Simulation summary

rVV10 run on C10H4Br2N4S4 in P21/c, at 1 GPa (remark: without LO-TO splitting) finished: top optical phonon = 3157 cm-1
PET-MAD-S 1.6 (machine-learned potential) run on Y₃InN₂ in #194 (remark: without LO-TO splitting) finished: top optical phonon = 511 cm-1
r2SCAN+D3(BJ) run on Ba₂Ag₂ZnO₂Se₂ in #139 (remark: without LO-TO splitting) finished: top optical phonon = 387 cm-1
PET-OMat-S (machine-learned potential) run on Hf₅MnCo₄ in #123 (remark: without LO-TO splitting) finished: top optical phonon = 233 cm-1
SevenNet-l3i5 (machine-learned potential) run on Rh₂₁CoPt₂ in #71 (remark: without LO-TO splitting) finished: top optical phonon = 229 cm-1
r2SCAN run on UNi₅ in #216, (001)-plane biaxial strain: +3% (remark: without LO-TO splitting) finished: top optical phonon = 388 cm-1
SevenNet-0 (machine-learned potential) run on Sc₂NiAg in #123 (remark: without LO-TO splitting) finished: top optical phonon = 232 cm-1
PET-OMat-S (machine-learned potential) run on PdAuIn in Imma (remark: without LO-TO splitting) finished: top optical phonon = 203 cm-1
r2SCAN run on Cd2SeTe in P-4m2, +3% uniaxial strain along [100] (remark: without LO-TO splitting) finished: top optical phonon = 165 cm-1
PBEsol run on SrSn2Te3 in Immm (remark: without LO-TO splitting) finished: top optical phonon = 158 cm-1
SevenNet-l3i5 (machine-learned potential) run on FePd₅ in #123 (remark: without LO-TO splitting) finished: top optical phonon = 444 cm-1
r2SCAN run on RbK₅As₂ in #156 (remark: without LO-TO splitting) finished: top optical phonon = 140 cm-1
PET-OMat-S (machine-learned potential) run on half-Heusler MgCuSb in #216, (001)-plane biaxial strain: +1.5% (remark: without LO-TO splitting) finished: top optical phonon = 210 cm-1
r2SCAN run on UReB₃ in #194, +0.8% uniaxial strain parallel to [112̄0] (remark: without LO-TO splitting) finished: top optical phonon = 950 cm-1
r2SCAN run on Cu₃Mg in #221 (remark: without LO-TO splitting) finished: top optical phonon = 313 cm-1
SevenNet-0 (machine-learned potential) run on Mn₇Fe in #139 (remark: without LO-TO splitting) finished: top optical phonon = 272 cm-1
EAM (force field) run on Cu₃W₁₃ in #38 (remark: without LO-TO splitting) finished: top optical phonon = 243 cm-1
HSE06+D3 run on CO2 in R-3c, at 4 GPa (remark: without LO-TO splitting) finished: top optical phonon = 2493 cm-1; vs observed: CO2 (alpha-CO2 (cubic), Pa-3): highest zone-centre phonon = 2344 cm⁻¹ (film, 65 K, infrared transmission spectroscopy)
MACE-MPA-0 (machine-learned potential) run on OsAg2CuO4 in P2/m (remark: doubtful: it relaxed to a cell whose proportions differ from the given one's by over 8%; without LO-TO splitting) finished: top optical phonon = 531 cm-1
PET-OMAD-S (machine-learned potential) run on ZnInSbTe in #160 (remark: without LO-TO splitting) finished: top optical phonon = 188 cm-1
MACE-MPA-0 (machine-learned potential) run on WCo₂Cu in #139 (remark: without LO-TO splitting) finished: top optical phonon = 242 cm-1
AM05 run on LaCsSeTe in #160 (remark: without LO-TO splitting) finished: top optical phonon = 156 cm-1
PET-OMAD-S (machine-learned potential) run on Ti₇Mo in #123 (remark: without LO-TO splitting) finished: top optical phonon = 237 cm-1
SevenNet-l3i5 (machine-learned potential) run on Ag₃Ni₃Al in #160 (remark: without LO-TO splitting) finished: top optical phonon = 369 cm-1